First-principles data

[PET-MAD-S 1.6 (machine-learned potential)] 6H-Ta₂Ba₄O₉ [P6₃/m], +2.4% axial strain in the [11̄00] direction: mean atomic volume = 17.8 Å^3/atom [experimental value: unstrained Ta2Ba4O9 (P63/m): volume = 17.83 Å³/atom (diffraction)]
[DFT (r2SCAN)] bcc Fe [Im-3m]: net magnetization = 2.63 μ_B/atom [experimental value: saturation moment per atom = 2.22 μB (from saturation magnetisation)]
[DFT-PBEsol] CuNi₂Pd₄Co [P4mm], +1% isotropic strain within the (001) plane: density of states within about 0.2 eV of the Fermi energy = 1.229 states/eV per atom, near-E_F spin polarization = -68.33 %, highest spin moment of any atom = 2.002 Bohr magnetons, strain energy E_s = 1.420 meV per atom, mean in-plane stress σ_∥ (positive = tensile) = 1.687 GPa
[DFT (r2SCAN)] PtTiHfS₆ [P3m1]: electron effective mass m* = 0.94 m0
[r2SCAN-L] β-niobium hemicarbide: density of states within about 0.2 eV of the Fermi energy = 0.433 states/eV per atom
[BLYP] Au₂PbSiSe₄ [I222]: electron effective mass m* = 0.54 m0
[hybrid DFT (HSE06)] YCaSe₂ [R3̄m] (remark: doubtful: it includes the strain energy of another functional's geometry): formation enthalpy = -2.07 eV atom⁻¹
[DFT (r2SCAN)] Al4GaP5 [I-4], on the lattice of Al4GaAs5: mean NN distance = 2.456 Å, ⟨d_NN⟩ (P site, 4-fold coordination) = 2.458 Å
[WC] Ga₂Mn₂Si [P3̄m1]: density of states within about 0.2 eV of the Fermi energy = 0.597 states/eV per atom, near-E_F spin polarization = 31.57 %, highest spin moment of any atom = 1.809 Bohr magnetons
[AM05+U] ZnKRbSe [F4̄3m]: electron effective mass m* = 0.45 m0
[DFT (r2SCAN)] Ti₃Si₄C₇ [R3m]: absorption edge at α = 10 μm⁻¹ = 1.531 eV, 589 nm reflectivity = 33.76 %, refractive index at 589 nm = 3.594, extinction coefficient k at 589 nm = 0.774, refractive index at 193 nm = 2.539, extinction coefficient k at 193 nm = 1.554
[GAM] Ca2IrGaO6 [C2/m]: theoretical bandgap energy = 0.00 eV